PdRuTe4 (space group P2_1/c) by r2SCAN+rVV10 → formation energy -0.3 eV per atom
KCu7W8O32 (space group C2) by r2SCAN+U → shear modulus 38 GPa, Young's modulus 104 GPa
MnGa3Nb11WO36 (space group P1) by DFT-r2SCAN (remark: the magnetic order is undecided) → net magnetic moment 0.1 μB per atom
Gd2MgZrO6 (space group Ibca) by DFT-HSE06 → largest atomic moment 6.86 μB, magnetisation 0.00 T, lead of parallel spins over the best other order -2 meV per magnetic atom
Ce2MnN3 (space group Immm) by DFT-PBEsol → volume 13 Å³ per atom [measured: volume 13.41 Å³/atom (diffraction)]
delafossite CuFeO2 (space group R-3m) by DFT-HSE06 → calculated least direct gap 2.11 eV
CaScHf2N4 (space group R-3m) by DFT-r2SCAN → calculated band gap 0.0 eV
Fe4SiAs2 (space group I4/mcm), (110) surface by DFT-r2SCAN → work function 5.0 eV
Pb2Bi2Cu2O4TeSe (space group Pmma) by DFT-HSE06 → calculated band gap 0.7 eV
Mg2Pd4InSn(01-18) (space group R-3m) by DFT-r2SCAN → surface energy 1.1 J/m²
Cs3Pt (space group P6_3/mcm) by r2SCAN+D3 → net magnetic moment 0.0 μB per atom
PdTi2O6 (space group P4_2/mnm) by r2SCAN+U → volume 11 Å³ per atom
LuTi6C3O6 (space group P-31m) by DFT-r2SCAN → volume 11 Å³ per atom
Nb5B6 (space group Cmmm), interstitial oxygen by DFT-r2SCAN → binding energy of one added O atom 1.44 eV, volume that one added O atom takes up 12.2 Å³, change of the cell's net moment with one O atom added 0.00 μB
CrB2 (space group Pbam) by DFT-r2SCAN → volume 9 Å³ per atom [measured: CrB2 (P6/mmm): volume 7.82 Å³/atom (diffraction)]
MnPaU3N8 (space group I4mm) by DFT-r2SCAN → largest atomic moment 2.45 μB, magnetisation 0.07 T